Simulation summary

LiOH [P4/nmm] by r2SCAN => length of lattice vector a 3.521 angstrom, unit-cell edge length c 4.282 angstrom [experiment: a = 3.549, c = 4.334 Å (tetragonal, single crystal, single-crystal neutron diffraction)]
full-Heusler Ni2NbGa by vdW-DF2 => length of lattice vector a 6.132 angstrom [experiment: a = 5.958 Å (Cu2MnAl type)]
spinel CdSc2S4 by HSEsol => length of lattice vector a 10.673 angstrom [experiment: a = 10.733 Å (spinel)]
Ce3Pd3Bi4 [I-43d] by LDA => length of lattice vector a 9.813 angstrom [experiment: a = 10.052 Å (X-ray diffraction)]
hemimorphite (Zn4Si2O7(OH)2·H2O) by BLYP => length of lattice vector a 8.606 angstrom, cell length b 10.911 angstrom, unit-cell edge length c 5.231 angstrom [experiment: a = 8.388, b = 10.718, c = 5.131 Å (diffraction, on the paper's own axes)]
As2O5 [P212121] by LDA => length of lattice vector a 4.610 angstrom, cell length b 8.376 angstrom, unit-cell edge length c 8.662 angstrom [experiment: a = 4.626, b = 8.449, c = 8.646 Å (diffraction, on the paper's own axes)]
CoCO3 [R-3c] by BLYP => length of lattice vector a 4.737 angstrom, unit-cell edge length c 15.295 angstrom [experiment: a = 4.662, c = 14.963 Å (diffraction)]
HgCr2S4 [Fd-3m] by OFR2 => length of lattice vector a 10.222 angstrom [experiment: a = 10.201 Å (spinel)]
Th2Se5 [Pbcn] by r²SCANh => length of lattice vector a 8.023 angstrom, cell length b 10.686 angstrom, unit-cell edge length c 8.045 angstrom [experiment: a = 7.922, b = 10.716, c = 7.938 Å (diffraction, on the paper's own axes)]
Sb5O7I [P21/c] by B3LYP => length of lattice vector a 7.141 angstrom, cell length b 14.040 angstrom, unit-cell edge length c 14.163 angstrom, interaxial angle β 121.24 deg
LBO (LiB3O5) by PBE+D3 => length of lattice vector a 8.388 angstrom, cell length b 7.360 angstrom, unit-cell edge length c 5.227 angstrom [experiment: a = 8.478, b = 7.398, c = 5.22 Å (98 K, diffraction, on the paper's own axes)]
BaFeSi4O10 [P4/ncc] by revPBE+D3 (remark: D3 may have made this false) => length of lattice vector a 7.568 angstrom, unit-cell edge length c 16.252 angstrom [experiment: a = 7.52, c = 16.08 Å]
cubic BaF2 [Fm-3m] by vdW-DF2 => length of lattice vector a 6.323 angstrom [experiment: a = 6.2 Å (cubic, 300 K)]
pyrochlore Y2Ti2O7 [Fd-3m] by rVV10 => length of lattice vector a 10.193 angstrom [experiment: a = 10.09 Å (pyrochlore, X-ray diffraction)]
half-Heusler LuPtBi by r2SCAN => length of lattice vector a 6.621 angstrom [experiment: a = 6.578 Å (single crystal, X-ray diffraction)]
BaY2CuO5 [Pnma] by revPBE => length of lattice vector a 12.311 angstrom, cell length b 5.733 angstrom, unit-cell edge length c 7.319 angstrom [experiment: a = 12.188, b = 5.662, c = 7.132 Å (diffraction, on the paper's own axes)]
CoGa3 [P42/mnm] by vdW-DF-cx => length of lattice vector a 6.193 angstrom, unit-cell edge length c 6.388 angstrom [experiment: a = 6.23, c = 6.431 Å]
cotunnite-type SrH2 [Pnma] by PBE => length of lattice vector a 6.362 angstrom, cell length b 3.857 angstrom, unit-cell edge length c 7.300 angstrom [experiment: a = 6.382, b = 3.874, c = 7.322 Å (powder X-ray diffraction, on the paper's own axes)]
skutterudite RhAs3 by RPBE => length of lattice vector a 8.620 angstrom [experiment: a = 8.443 Å]
phenacite-type Ge3N4 by BLYP => length of lattice vector a 8.200 angstrom, unit-cell edge length c 3.144 angstrom [experiment: a = 8.038, c = 3.074 Å (powder)]
CaV2O6 [C2/m] by rev-vdW-DF2 => length of lattice vector a 9.984 angstrom, cell length b 3.643 angstrom, unit-cell edge length c 7.149 angstrom, interaxial angle β 104.26 deg [experiment: a = 10.063, b = 3.674, c = 7.04 Å (powder, synchrotron X-ray diffraction, on the paper's own axes)]
alunite (KAl3(SO4)2(OH)6) by revPBE => length of lattice vector a 7.142 angstrom, unit-cell edge length c 18.497 angstrom [experiment: a = 6.983, c = 17.334 Å (alunite, synthesized at 250 C, 104% of stoichiometric water)]
NdAlGe [I41md] by BEEF-vdW => length of lattice vector a 4.274 angstrom, unit-cell edge length c 14.790 angstrom [experiment: a = 4.236, c = 14.657 Å (LaPtSi-type tetragonal, 300 K, powder XRD)]
PbBi2S4 [Pnma] by BEEF-vdW (remark: it relaxed far from the starting structure) => length of lattice vector a 12.462 angstrom, cell length b 4.096 angstrom, unit-cell edge length c 14.992 angstrom [experiment: a = 11.79, b = 4.1, c = 14.59 Å (diffraction, on the paper's own axes)]